First-principles data

At the DFT-PBEsol level, tetragonal BaPtSi3 (I4mm, no. 107) shows a density of states within about 0.4 eV of the Fermi level of 0.318 states/eV per atom.
In experiments on NiSi (Pmmn), a = 3.021 Å (synchrotron powder XRD, on the paper's own axes). According to DFT-r2SCAN, NiSi (Pmmn) (remark: doubtful: the k-mesh, or the interpolation on it, may be too coarse) has a lattice constant a of 2.950 Å and a lattice constant b of 3.282 Å.